When a neutral vacant O site (VO) (next to 1 Hf and 2 Si) in HfSiO4 (Cmmm) (24-atom supercell, referenced to the pure elements) is calculated with PBEsol, the formation enthalpy is 5.26 eV. We ran PBE0@PBE on a (10-10) slab of ZnO (thickness ≈ 11 Å, Cd substituted for the outermost Zn) and found that its calculated min. direct gap is 2.625 eV. We ran LAK on YSc3B8 (P6/mmm) and found that its density of states within about 0.4 eV of the Fermi energy is 0.264 states/eV per atom. When the (1 1 1) facet of bcc Nb (7.5 Å slab) is calculated with r2SCAN, the density of states within about 0.2 eV of the Fermi energy is 0.991 states/eV per atom. We ran LDA on TiAsCl (P3m1) (under -1% of biaxial strain in the (0001) plane) and found that its calculated largest E_g near the Fermi energy is 0.368 eV and its calculated occupied-unoccupied gap is 0.368 eV. When a neutral S self-interstitial (S_i) in ordered W0.25Mo0.75S2 (Imm2) (24-atom supercell, referenced to the pure elements) is calculated with PET-OMat-S+D3(BJ) (machine-learned potential), the formation enthalpy is 2.52 eV. We ran PBE on the (1 1 0) facet of ordered Hf0.5Ti0.5O2 (I41/amd) (7.2 Å slab) and found that its surface energy γ is 0.85 J/m2. We ran PET-OMat-S (machine-learned potential) on ordered Sn0.25Si0.75C (P3m1) and found that its ΔH_f is 0.13 eV atom⁻¹. When the (1 1 0) facet of Y2ScInN4 (P4mm) (4.7 Å slab) is calculated with PBEsol, the electron affinity χ is 2.53 eV. When TiO2 (P42/mnm) is measured, the volume is 10.41 Å³/atom (diffraction). We ran Buckingham (force field) on TiO2 (Pnma) and found that its cell volume per atom is 17.1 Å3/atom. We ran RPBE on the (0 0 1) facet of hessite (Ag2Te) (15.5 Å slab) and found that its electron affinity χ is 3.90 eV. When the (0 0 1) facet of Al2SiO5 (Cmcm) (4.5 Å slab) is calculated with PBE, the ionization potential (IP) is 5.21 eV.